{"compound": "HfO2", "space_group": "P42/nmc", "system": "(001) in-plane biaxial strain of -1%", "method": "GW (G₀W₀@PBE)", "calculated Eg [eV]": 6.08, "experimental value": "unstrained HfO2 (phase not stated): band gap 5.8 eV (approximate value)"}
{"compound": "CaZrO3", "space_group": "P3m1", "system": "(0001) in-plane biaxial strain of +2%", "method": "LDA", "calculated Eg [eV]": 3.52}
{"compound": "Al3InN4", "space_group": "P-43m", "system": "on the lattice of InGa3N4", "method": "PBE0", "calculated Eg [eV]": 3.78}
{"compound": "AlN", "system": "uniaxial strain ε = +1% along [0001]", "method": "PBE0", "calculated Eg [eV]": 6.27, "experimental value": "unstrained AlN (wurtzite, P63mc): band gap 6.23 eV"}
{"compound": "AuTlSeTe", "space_group": "P3m1", "system": "under 2 GPa pressure", "method": "rVV10", "calculated Eg [eV]": 0.00}
{"compound": "CdZnSSe", "space_group": "R3m", "system": "(0001) in-plane biaxial strain of -0.5%", "method": "HSE06@PBE", "calculated Eg [eV]": 1.51, "experimental value": "Cd0.5Zn0.5S0.5Se0.5 (wurtzite, P63mc): band gap 2.45 eV (film, 300 K, optical transmission)"}
{"compound": "Mn3Ru3In2C2", "space_group": "P4mm", "method": "RPBE", "calculated Eg [eV]": 0.00}
{"compound": "PbGeSeS3", "space_group": "P1", "method": "PBE", "calculated Eg [eV]": 0.84}